{"compound": "Pt3Te8", "space_group": "R-3", "method": "GGA-PBEsol", "cell volume per atom [Å^3/atom]": 24.5}
{"compound": "GaScO3", "space_group": "R3c", "method": "GGA-PBEsol", "cell volume per atom [Å^3/atom]": 10.6}
{"compound": "EuCa6", "space_group": "R-3", "method": "GGA-PBEsol", "cell volume per atom [Å^3/atom]": 39.9}
{"compound": "ordered Tl2CSe2.5S0.5", "space_group": "P1", "method": "PET-OMat-S (machine-learned potential)", "remark": "doubtful: it relaxed to a cell whose proportions differ from the given one's by over 8%", "cell volume per atom [Å^3/atom]": 30.8}
{"compound": "Ag3Au5Sn", "space_group": "Imm2", "method": "GGA-PBEsol", "cell volume per atom [Å^3/atom]": 17.5}
{"compound": "Ag2AlF5", "space_group": "I4mm", "method": "rev-vdW-DF2", "remark": "doubtful", "cell volume per atom [Å^3/atom]": 14.9}
{"compound": "PtCu4Ag", "space_group": "C2/m", "method": "PET-OMAD-S (machine-learned potential)", "cell volume per atom [Å^3/atom]": 12.9}
{"compound": "HfZrSn", "space_group": "P4/nmm", "method": "GGA-PBEsol", "cell volume per atom [Å^3/atom]": 22.0}
{"compound": "LuNbO4", "space_group": "C2/m", "method": "HSE", "cell volume per atom [Å^3/atom]": 14.8}
{"compound": "WC-type RuB", "method": "optPBE-vdW", "cell volume per atom [Å^3/atom]": 10.3}
{"compound": "Nb8Ir", "space_group": "Fmmm", "method": "GGA-PBEsol", "cell volume per atom [Å^3/atom]": 17.0}
{"compound": "ScPtIn2", "space_group": "Cmcm", "method": "r²SCAN", "cell volume per atom [Å^3/atom]": 20.6}
{"compound": "ordered AlAs0.25P0.75", "space_group": "Pm-3m", "method": "GGA-PBEsol", "cell volume per atom [Å^3/atom]": 16.5}
{"compound": "Pd7Cu4In", "space_group": "P-1", "method": "SevenNet-0 (machine-learned potential)", "cell volume per atom [Å^3/atom]": 14.8}
{"compound": "HgSe", "space_group": "Cmc21", "measured": "HgSe (F-43m): volume 27.98 Å³/atom (diffraction)", "method": "Stillinger-Weber (force field)", "cell volume per atom [Å^3/atom]": 28.1}
{"compound": "InGaAs2", "space_group": "P4/mmm", "method": "MACE-MPA-0 (machine-learned potential)", "cell volume per atom [Å^3/atom]": 21.4}
{"compound": "Hf3V3Nb2Co4", "space_group": "I4/mmm", "method": "GGA-PBEsol", "cell volume per atom [Å^3/atom]": 14.6}
{"compound": "Nb6Mo5Ru", "space_group": "Immm", "method": "MACE-MPA-0 (machine-learned potential)", "cell volume per atom [Å^3/atom]": 16.7}
{"compound": "Y2SiGe2", "space_group": "C2/m", "method": "r²SCAN", "cell volume per atom [Å^3/atom]": 21.0}
{"compound": "Co4NiCu", "space_group": "P3m1", "method": "r²SCAN", "cell volume per atom [Å^3/atom]": 10.8}
{"compound": "Hf5W4", "space_group": "I4/mmm", "method": "PET-MAD-S 1.6 (machine-learned potential)", "cell volume per atom [Å^3/atom]": 19.0}
{"compound": "ordered Cu2MgSi0.5Ge0.5Se2S2", "space_group": "Amm2", "method": "r²SCAN", "cell volume per atom [Å^3/atom]": 20.5}
{"compound": "ordered Sr0.5Ca0.5Y2O4", "space_group": "F-43m", "method": "OFR2", "cell volume per atom [Å^3/atom]": 16.0}
{"compound": "FeTa2S6", "space_group": "Cm", "method": "vdW-DF-cx", "cell volume per atom [Å^3/atom]": 17.9}